{"compound": "WO2Br2", "space_group": "Pmma", "method": "rev-vdW-DF2", "volume [Å³/atom]": 25.0}
{"compound": "tetragonal V₂ZnAl", "space_group": "P4/mmm", "method": "CHGNet 0.3.0 (machine-learned potential)", "volume [Å³/atom]": 14.1}
{"compound": "orthorhombic TiMo", "space_group": "Cmmm", "method": "LDA", "volume [Å³/atom]": 15.0}
{"compound": "Mg2Zn3O5", "space_group": "Cm", "method": "MACE-MPA-0 (machine-learned potential)", "volume [Å³/atom]": 12.3}
{"compound": "orthorhombic LaY₂NbO₇", "space_group": "Cmcm", "method": "SevenNet-0+D3(BJ) (machine-learned potential)", "volume [Å³/atom]": 13.7}
{"compound": "monoclinic ordered In₀.₈Ga₀.₂P₀.₂As₀.₈", "space_group": "Cm", "method": "GGA-PBE", "volume [Å³/atom]": 27.9}
{"compound": "orthorhombic lithium gallium disulfide (LiGaS₂)", "space_group": "Pna2₁", "method": "PET-OMat-S (machine-learned potential)", "volume [Å³/atom]": 20.5, "measured": "volume = 20.01 Å³/atom (diffraction)"}
{"compound": "α-PtO2", "space_group": "P-3m1", "method": "rev-vdW-DF2", "volume [Å³/atom]": 11.7}
{"compound": "tetragonal MgScSe₂I", "space_group": "I4̄m2", "method": "MACE-MPA-0 (machine-learned potential)", "volume [Å³/atom]": 30.3}
{"compound": "tetragonal CoCuAl₂", "space_group": "P4/mmm", "method": "GGA-PBE", "volume [Å³/atom]": 12.5}
{"compound": "monoclinic CdBiO₂Cl", "space_group": "P2₁/m", "method": "PBE+D3(BJ)", "volume [Å³/atom]": 19.1, "measured": "volume = 18.65 Å³/atom (293 K, diffraction)"}
{"compound": "monoclinic CdHg₅S₆", "space_group": "Pm", "method": "GGA-PBE", "volume [Å³/atom]": 26.7}
{"compound": "Cu2In2HfSnO8", "space_group": "Imm2", "method": "LDA", "volume [Å³/atom]": 12.4}
{"compound": "orthorhombic PdNiSi₂", "space_group": "Pmn2₁", "method": "GGA-PBEsol", "volume [Å³/atom]": 13.3}
{"compound": "orthorhombic hafnium trialuminide (HfAl₃)", "space_group": "Fmmm", "method": "SevenNet-0 (machine-learned potential)", "volume [Å³/atom]": 17.2}
{"compound": "In6TeSe2S3", "space_group": "Cm", "method": "PBE+D3(BJ)", "volume [Å³/atom]": 28.8}
{"compound": "Heusler NbRu₂Al", "method": "MACE-MPA-0 (machine-learned potential)", "volume [Å³/atom]": 14.9, "measured": "volume = 14.43 Å³/atom (diffraction)"}
{"compound": "monoclinic ordered In₀.₅Ga₀.₂₅Al₀.₂₅N", "space_group": "Cm", "method": "LDA", "volume [Å³/atom]": 12.8}
{"compound": "CaZn3Cu2", "space_group": "P6/mmm", "method": "vdW-DF-cx", "volume [Å³/atom]": 15.9}
{"compound": "cubic HfFeSe", "space_group": "F4̄3m", "method": "PET-OMAD-S (machine-learned potential)", "volume [Å³/atom]": 15.9}
{"compound": "GaAl2As3", "space_group": "Imm2", "method": "PBE+D3", "volume [Å³/atom]": 23.3}
{"compound": "cubic CdNi₂O₄", "space_group": "Fd3̄m", "method": "GGA-PBEsol", "volume [Å³/atom]": 10.7}
{"compound": "orthorhombic magnesium germanium nitride", "space_group": "Pna2₁", "method": "MACE-MPA-0 (machine-learned potential)", "volume [Å³/atom]": 12.2}
{"compound": "rhombohedral La₂AlRu₃", "space_group": "R3̄m", "method": "PET-OMat-S (machine-learned potential)", "volume [Å³/atom]": 19.3}
{"compound": "tetragonal LiCuS", "space_group": "P4₂/mmc", "method": "GGA-PBEsol", "volume [Å³/atom]": 13.9}
{"compound": "cubic NbIn₃N₄", "space_group": "Pm3̄m", "method": "GGA-PBEsol", "volume [Å³/atom]": 12.2}
{"compound": "monoclinic SnGeBi₃SbTe₈", "space_group": "Cm", "method": "PBE+D3(BJ)", "volume [Å³/atom]": 32.1}
{"compound": "Zr2Sc4VTe2", "space_group": "Amm2", "method": "LDA", "volume [Å³/atom]": 20.9}
{"compound": "orthorhombic ordered In₀.₅Ga₀.₂₅Al₀.₂₅As", "space_group": "Pmm2", "method": "GGA-PBEsol", "volume [Å³/atom]": 25.4}
{"compound": "trigonal PdPtSbSn", "space_group": "P3m1", "method": "GGA-PBEsol", "volume [Å³/atom]": 20.1}
{"compound": "tetragonal Fe₂Co₆PdPtNi₆", "space_group": "I4̄2m", "method": "GGA-PBEsol", "volume [Å³/atom]": 11.1}
{"compound": "monoclinic Li₃AlGa₂S₃Se₃", "space_group": "Cm", "method": "r²SCAN", "volume [Å³/atom]": 17.7}